Ge5Si3C2 [R3m], -3% biaxial strain in the (0001) plane; DFT-PBEsol; lattice parameter a 3.515 angstrom; lattice parameter c 46.39 angstrom; crystallographic density D$_x$ 4.732 g/cc; mean distance to the closest neighbouring atom 2.138 angstrom; distance from silicon to the closest atom in its first coordination shell 2.093 angstrom; maximum first-shell Si–neighbour separation r$_{max}$ 2.405 angstrom
SiGa [F-43m]; DFT-PBEsol (remark: doubtful); lattice parameter a 5.583 angstrom; mean distance to the closest neighbouring atom 2.417 angstrom
NbV$_2$TiO$_8$ [Pm, monoclinic], -3% axial strain in the [001] direction; DFT-PBEsol; lattice parameter a 5.961 angstrom; length of lattice vector b 3.866 angstrom; lattice parameter c 8.497 angstrom; crystallographic density D$_x$ 3.143 g/cc; mean distance to the closest neighbouring atom 1.839 angstrom; distance from niobium to the closest atom in its first coordination shell 1.840 angstrom
AgMn$_3$Li$_3$O$_6$ [P1, triclinic]; PBE+U; lattice parameter a 7.024 angstrom; length of lattice vector b 7.033 angstrom; lattice parameter c 7.705 angstrom
NiBaRbO$_3$ [Cmce, orthorhombic]; PBE+U; lattice parameter a 5.843 angstrom; length of lattice vector b 11.71 angstrom; lattice parameter c 12.88 angstrom
VMo$_2$WSe$_8$ [P$\bar{6}$m2, hexagonal], (0001) in-plane biaxial strain of +0.5%; PBE+D3(BJ); lattice parameter a 3.298 angstrom; lattice parameter c 25.17 angstrom; crystallographic density D$_x$ 7.413 g/cc; mean distance to the closest neighbouring atom 2.520 angstrom; distance from molybdenum to the closest atom in its first coordination shell 2.529 angstrom; maximum first-shell Mo–neighbour separation r$_{max}$ 2.530 angstrom
SnZnO$_2$ [Pm, monoclinic], under 4 GPa pressure; DFT-r2SCAN; lattice parameter a 4.691 angstrom; length of lattice vector b 3.284 angstrom; lattice parameter c 10.91 angstrom; crystallographic density D$_x$ 6.415 g/cc; mean distance to the closest neighbouring atom 2.049 angstrom; distance from tin to the closest atom in its first coordination shell 2.074 angstrom
Mo$_2$CrTlO$_8$ [P$\bar{3}$m1, trigonal]; PBE+U; lattice parameter a 5.735 angstrom; lattice parameter c 7.629 angstrom
Pt$_5$Ba [P6/mmm, hexagonal]; DFT-r2SCAN; lattice parameter a 5.583 angstrom; lattice parameter c 4.313 angstrom; crystallographic density D$_x$ 15.87 g/cc; mean distance to the closest neighbouring atom 2.781 angstrom; distance from platinum to the closest atom in its first coordination shell 2.692 angstrom; maximum first-shell Pt–neighbour separation r$_{max}$ 2.792 angstrom; vs measured: a = 5.505, c = 4.342 Å (CaCu5 type, quenched high-temperature phase), density = 16.21 g/cm³ (CaCu5 type, X-ray density, X-ray powder diffraction)
ordered Ge$_{0.5}$Si$_{0.5}$O$_2$ [Cmmm, orthorhombic], -1.2% axial strain in the [001] direction; DFT-PBEsol; lattice parameter a 6.080 angstrom; length of lattice vector b 6.141 angstrom; lattice parameter c 2.746 angstrom; crystallographic density D$_x$ 5.336 g/cc; mean distance to the closest neighbouring atom 1.801 angstrom; distance from germanium to the closest atom in its first coordination shell 1.847 angstrom
SnGeBi$_4$Te$_8$ [C2/m, monoclinic], (001) in-plane biaxial strain of -2.25%; DFT-PBE; lattice parameter a 26.68 angstrom; length of lattice vector b 4.310 angstrom; lattice parameter c 7.882 angstrom; crystallographic density D$_x$ 7.559 g/cc; mean distance to the closest neighbouring atom 3.043 angstrom; distance from tellurium to the closest atom in its first coordination shell 2.994 angstrom
NiCo$_3$Si$_4$ [R3, rhombohedral]; DFT-PBE; lattice parameter a 6.278 angstrom; lattice parameter c 7.728 angstrom; crystallographic density D$_x$ 6.569 g/cc; mean distance to the closest neighbouring atom 2.325 angstrom
Nd$_5$Eu$_2$Li$_8$Ge$_{10}$ [Cmmm, orthorhombic]; PBE+U; lattice parameter a 6.995 angstrom; length of lattice vector b 33.82 angstrom; lattice parameter c 4.459 angstrom
BiPb [C2/m, monoclinic], (001) in-plane biaxial strain of -1.6%; DFT-PBE; lattice parameter a 15.69 angstrom; length of lattice vector b 4.669 angstrom; lattice parameter c 7.741 angstrom; crystallographic density D$_x$ 9.843 g/cc; mean distance to the closest neighbouring atom 3.200 angstrom; distance from lead to the closest atom in its first coordination shell 3.183 angstrom
ordered PtGe$_{0.25}$Si$_{0.75}$ [Pm, monoclinic], -1.2% axial strain in the [100] direction; DFT-PBEsol; lattice parameter a 5.562 angstrom; length of lattice vector b 3.641 angstrom; lattice parameter c 5.990 angstrom; crystallographic density D$_x$ 12.83 g/cc; mean distance to the closest neighbouring atom 2.426 angstrom; distance from germanium to the closest atom in its first coordination shell 2.497 angstrom
BaZrAg2Sb4 [P4mm]; DFT (LDA); lattice parameter a 4.260 angstrom; lattice parameter c 10.91 angstrom; crystallographic density D$_x$ 7.814 g/cc; mean distance to the closest neighbouring atom 2.941 angstrom
SnPbSSe [R3m, rhombohedral], (0001) in-plane biaxial strain of -2%; DFT-PBEsol; lattice parameter a 4.098 angstrom; lattice parameter c 20.94 angstrom; crystallographic density D$_x$ 7.147 g/cc; mean distance to the closest neighbouring atom 2.902 angstrom; distance from lead to the closest atom in its first coordination shell 2.940 angstrom; maximum first-shell Pb–neighbour separation r$_{max}$ 3.016 angstrom
marcasite FeS$_2$, (001) in-plane biaxial strain of +1%; DFT-PBE; lattice parameter a 4.481 angstrom; length of lattice vector b 5.465 angstrom; lattice parameter c 3.374 angstrom; crystallographic density D$_x$ 4.822 g/cc; mean distance to the closest neighbouring atom 2.248 angstrom; distance from sulfur to the closest atom in its first coordination shell 2.248 angstrom; vs measured: FeS2 (Pnnm): a = 4.445, b = 5.425, c = 3.386 Å (diffraction, on the paper's own axes); unstrained FeS2 (marcasite, Pnnm): density = 4.85 g/cm³ (from specific gravity)
MnCr2O4 [I41md]; DFT-PBEsol; lattice parameter a 5.945 angstrom; lattice parameter c 8.188 angstrom; crystallographic density D$_x$ 5.117 g/cc; mean distance to the closest neighbouring atom 1.981 angstrom; distance from chromium to the closest atom in its first coordination shell 1.980 angstrom; maximum first-shell Cr–neighbour separation r$_{max}$ 1.995 angstrom; vs measured: MnCr2O4 (spinel, Fd-3m): density = 4.97 g/cm³
alumotantite (TaAlO$_4$); DFT-PBE; lattice parameter a 4.511 angstrom; length of lattice vector b 11.39 angstrom; lattice parameter c 4.805 angstrom; crystallographic density D$_x$ 7.313 g/cc; mean distance to the closest neighbouring atom 1.905 angstrom; vs measured: a = 4.473, b = 11.308, c = 4.775 Å (diffraction, on the paper's own axes), density = 7.47 g/cm³ (alumotantite)
Ru3AuAlB7 [Pm], -1% biaxial strain in the (001) plane; DFT-PBEsol; lattice parameter a 3.988 angstrom; length of lattice vector b 2.885 angstrom; lattice parameter c 10.54 angstrom; crystallographic density D$_x$ 8.268 g/cc; mean distance to the closest neighbouring atom 1.979 angstrom; distance from boron to the closest atom in its first coordination shell 1.785 angstrom
VCaNaO$_4$ [Cmcm, orthorhombic]; PBE+U; lattice parameter a 5.973 angstrom; length of lattice vector b 9.414 angstrom; lattice parameter c 7.195 angstrom; vs measured: a = 5.86, b = 9.255, c = 7.124 Å (diffraction, on the paper's own axes)
Cd$_2$MgSeTe$_2$ [P3m1, trigonal], -1.6% axial strain in the [1$\bar{1}$00] direction; DFT-PBEsol; lattice parameter a 4.428 angstrom; lattice parameter c 10.96 angstrom; crystallographic density D$_x$ 5.141 g/cc; mean distance to the closest neighbouring atom 2.709 angstrom; distance from selenium to the closest atom in its first coordination shell 2.641 angstrom; maximum first-shell Se–neighbour separation r$_{max}$ 2.654 angstrom
VOF [P21]; PBE+U; lattice parameter a 4.717 angstrom; length of lattice vector b 4.725 angstrom; lattice parameter c 9.393 angstrom; β (conventional cell) 90.10 °
Mg2MnAlO5 [Ima2]; PBE+U; lattice parameter a 14.26 angstrom; length of lattice vector b 5.137 angstrom; lattice parameter c 5.185 angstrom
SnPb$_2$S$_3$ [I4/mmm, tetragonal], under 1 GPa pressure; DFT-PBEsol; lattice parameter a 4.110 angstrom; lattice parameter c 17.44 angstrom; crystallographic density D$_x$ 7.097 g/cc; mean distance to the closest neighbouring atom 2.873 angstrom; mean distance between the sulfur site and the 6 closest atoms 2.906 angstrom
Zn$_2$Fe$_2$Tm$_3$ [Pnma, orthorhombic]; DFT-PBE; lattice parameter a 16.27 angstrom; length of lattice vector b 3.854 angstrom; lattice parameter c 8.754 angstrom
TiVMoN3 [P3m1], at 4.5 GPa; DFT-PBE; lattice parameter a 2.936 angstrom; lattice parameter c 7.512 angstrom; crystallographic density D$_x$ 7.010 g/cc; mean distance to the closest neighbouring atom 2.083 angstrom; distance from vanadium to the closest atom in its first coordination shell 2.029 angstrom; maximum first-shell V–neighbour separation r$_{max}$ 2.103 angstrom
NiCoSi$_4$ [R$\bar{3}$m, rhombohedral]; DFT-PBE; lattice parameter a 3.804 angstrom; lattice parameter c 18.68 angstrom; crystallographic density D$_x$ 4.895 g/cc; mean distance to the closest neighbouring atom 2.311 angstrom; distance from nickel to the closest atom in its first coordination shell 2.343 angstrom; maximum first-shell Ni–neighbour separation r$_{max}$ 2.369 angstrom
ordered Ge$_{0.2}$Si$_{0.8}$C [Imm2, orthorhombic], under 4 GPa pressure; DFT-PBEsol; lattice parameter a 3.093 angstrom; length of lattice vector b 15.47 angstrom; lattice parameter c 4.371 angstrom; crystallographic density D$_x$ 3.892 g/cc; mean distance to the closest neighbouring atom 1.880 angstrom; mean distance between the germanium site and the 4 closest atoms 1.951 angstrom
Sn$_2$MgO$_5$ [Cmcm, orthorhombic], under 5 GPa pressure; DFT-PBEsol; lattice parameter a 3.913 angstrom; length of lattice vector b 10.27 angstrom; lattice parameter c 10.10 angstrom; crystallographic density D$_x$ 5.593 g/cc; mean distance to the closest neighbouring atom 2.001 angstrom; mean distance between the tin site and the 6 closest atoms 2.069 angstrom
Al$_{12}$Hf$_3$Sc [P4mm, tetragonal], -1% axial strain in the [001] direction; DFT-PBE; lattice parameter a 4.018 angstrom; lattice parameter c 17.01 angstrom; crystallographic density D$_x$ 5.468 g/cc; mean distance to the closest neighbouring atom 2.841 angstrom; distance from scandium to the closest atom in its first coordination shell 2.842 angstrom; maximum first-shell Sc–neighbour separation r$_{max}$ 3.000 angstrom